{"formula": "D022 vanadium trialuminide", "case": "Be_Al (site 2 of 2), 1 in every 27 substituted", "xc": "HSE", "ΔE_sub [eV]": 0.7}
{"formula": "Cr1 Cs4 Te4", "sg": "I-42m", "xc": "GGA-PBEsol", "largest local spin magnetic moment μ_spin [Bohr magnetons]": 2.183, "hole conductivity effective mass (directional harmonic mean) [m₀]": 2.592, "Voigt–Reuss–Hill shear modulus [GPa]": 4.47, "E_Hill [GPa]": 12.01, "elastic constant C11 [GPa]": 20.84, "elastic constant C12 [GPa]": 7.86}
{"formula": "(110) C3 Ti2 Zr1 surface", "sg": "I4/mmm", "case": "8.9 Å thick", "xc": "r²SCAN", "surface energy per unit area [J/m2]": 1.6}
{"formula": "(100) Ag1 Al1 surface", "sg": "P4/mmm", "case": "10.0 Å thick", "xc": "GGA-PBEsol", "work function Φ [eV]": 4.3}
{"formula": "(10-10) K1 Sb1 Sr1 surface", "sg": "P63/mmc", "case": "5.0 Å thick", "xc": "r2SCAN+D3(BJ)-ATM+SOC", "E_vac − E_VBM [eV]": 3.3}
{"formula": "Al5NAs3Sb", "sg": "P1", "case": "Bi substituting for Sb, 1 in 4", "xc": "HSE", "calculated electronic gap between occupied and empty levels [eV]": 0.160, "calculated maximum bandgap in the neighbourhood of the Fermi energy [eV]": 0.313}
{"formula": "(110) Al1 Fe1 Ir1 Nb1 surface", "sg": "F-43m", "case": "6.4 Å thick", "xc": "r2SCAN+rVV10", "remark": "doubtful: it includes the strain energy of another functional's geometry", "surface energy per unit area [J/m2]": 2.4}
{"formula": "TaAs (tantalum arsenide)", "sg": "P63/mmc", "case": "(10-10) facet, 14.4 Å thick", "xc": "r2SCAN+SOC", "remark": "doubtful: it includes the strain energy of another functional's geometry", "surface energy per unit area [J/m2]": 1.6}
{"formula": "In2Bi2Se5", "sg": "P-3m1", "case": "Pb substituting for In, 1 in 14", "xc": "LDA", "remark": "doubtful: it includes the strain energy of another functional's geometry", "ΔE_sub [eV]": 0.1}
{"formula": "MgScIrNi", "sg": "F-43m", "case": "(110) surface, 8.8 Å film", "xc": "r2SCAN+rVV10", "work function Φ [eV]": 4.0}
{"formula": "CaAl2Se4", "sg": "I422", "xc": "GGA-PBEsol", "minimum optical phonon frequency ω_min at the Γ point (imaginary modes negative) [cm^-1]": 58.97}
{"formula": "Ag2 Se4 Te1", "sg": "Pbam", "case": "Sb_Se (2-fold site), 1 in every 16 substituted", "xc": "HSE", "remark": "doubtful: the cells may differ in a second way, such as a distortion that only some of them made, so their differences needn't come from the stated change", "average DOS within approximately ±0.4 eV of the Fermi level [states/eV per atom]": 0.284}
{"formula": "(110) Co1 Pt2 surface", "sg": "I41/amd", "case": "4.0 Å thick", "xc": "r²SCAN", "work function Φ [eV]": 4.8}
{"formula": "Au4 Cu4 Ge1", "sg": "I4/mmm", "case": "In_Au, 1 in every 12 substituted", "xc": "optB88-vdW", "average DOS within approximately ±0.4 eV of the Fermi level [states/eV per atom]": 0.310}
{"formula": "BaAl2S4 (barium thioaluminate)", "sg": "P4/nbm", "xc": "revTPSS", "calculated band-gap energy [eV]": 4.1, "expt.": "BaAl2S4 (cubic, Pa-3): band gap = 4.1 eV"}
{"formula": "(110) Au2 Zr1 surface", "sg": "I4/mmm", "case": "5.0 Å thick", "xc": "r²SCAN", "avg. NN distance rNN [angstrom]": 2.856, "vertical distance between the film's topmost and bottommost nuclei [angstrom]": 2.611, "separation of the closest pair of atoms [angstrom]": 2.856}
{"formula": "ScIn4N5", "sg": "I4/m", "case": "(100) surface, 7.3 Å film", "xc": "r²SCAN", "remark": "doubtful: the cells may differ in a second way, such as a distortion that only some of them made, so their differences needn't come from the stated change", "E_vac − E_VBM [eV]": 4.4}
{"formula": "Al2 Ge4 Sr3", "sg": "C2/m", "case": "Hg_Al, 1 in every 6 substituted", "xc": "r²SCAN", "a-axis lattice constant [angstrom]": 12.64, "unit-cell parameter b [angstrom]": 4.212, "c [angstrom]": 8.961, "average nearest-neighbor distance at the 4-coordinate dopant site [angstrom]": 2.774, "volume change per atom [%]": 1.105}
{"formula": "Nb5Fe", "sg": "C2/m", "xc": "GGA-PBEsol", "bulk elastic modulus [GPa]": 196}
{"formula": "rock-salt ZnS", "sg": "Fm-3m", "xc": "SevenNet-l3i5 (machine-learned potential)", "volume per atom [Å³ per atom]": 17, "expt.": "ZnS (4-layer polytype, P63mc): volume = 19.81 Å³/atom (diffraction)"}
{"formula": "(100) Au1 Mn1 O3 surface", "sg": "P21/m", "case": "4.4 Å thick", "xc": "HISS", "remark": "not the ground state", "largest local spin magnetic moment μ_spin [Bohr magnetons]": 3.490}
{"formula": "(110) Cu1 Fe2 Hf3 surface", "sg": "P4/mmm", "case": "10.9 Å thick", "xc": "r2SCAN+rVV10", "work function Φ [eV]": 4.3}
{"formula": "InAl3As3Sb", "sg": "Cm", "case": "(010) surface, 6.3 Å film", "xc": "LDA", "electron affinity [eV]": 4.9}
{"formula": "Hf1 S6 Ta1 Zr1", "sg": "P312", "case": "O_i (q = 0), 27-atom supercell, referenced to the pure elements", "xc": "HSE06+D3(BJ)", "remark": "doubtful: it includes the strain energy of another functional's geometry", "energy of formation [eV]": -1.7}
{"formula": "(110) In1 Pd4 Y5 surface", "sg": "P4/mmm", "case": "4.9 Å thick", "xc": "GGA-PBEsol", "work function Φ [eV]": 3.1}
{"formula": "La2TiIr4Ge3", "sg": "C222", "xc": "r2SCAN+rVV10", "average DOS within approximately ±0.4 eV of the Fermi level [states/eV per atom]": 0.624}
{"formula": "(100) Ag1 F1 Pb1 Se1 surface", "sg": "P4/nmm", "case": "6.1 Å thick", "xc": "HSE", "surface energy per unit area [J/m2]": 0.4}
{"formula": "H4Al2Si2O9", "sg": "P1", "xc": "r2SCAN+D3(BJ)", "a-axis lattice constant [angstrom]": 5.139, "unit-cell parameter b [angstrom]": 5.139, "c [angstrom]": 7.300, "volumetric mass density [g/cc]": 2.658, "avg. NN distance rNN [angstrom]": 1.334, "average spacing between neighboring layers [angstrom]": 7.037, "expt.": "a = 5.154 Å (1.5 K, neutron powder diffraction, on the paper's own axes), density = 2.65 g/cm³ (kaolinite, given as specific gravity)"}
{"formula": "Mn1 Ni1 P1", "sg": "P4/nmm", "xc": "GGA-PBEsol", "formation enthalpy [eV atom⁻¹]": -0.6}
{"formula": "ordered Ge2.5Si4.5C", "sg": "Pmm2", "xc": "GGA-PBEsol", "average DOS within approximately ±0.4 eV of the Fermi level [states/eV per atom]": 0.065}
{"formula": "Ru1 Ti3 Zn2", "case": "(101) slab, ~9 Å thick ({310} of the parent cubic lattice), outermost Ti replaced by Zr", "xc": "r²SCAN", "average DOS within approximately ±0.2 eV of the Fermi level [states/eV per atom]": 0.528, "spin polarization around the Fermi energy [%]": -26.34}
{"formula": "(010) B2 Ti1 W1 surface", "sg": "Pmc21", "case": "4.5 Å thick", "xc": "MS-PBEl", "work function Φ [eV]": 4.3}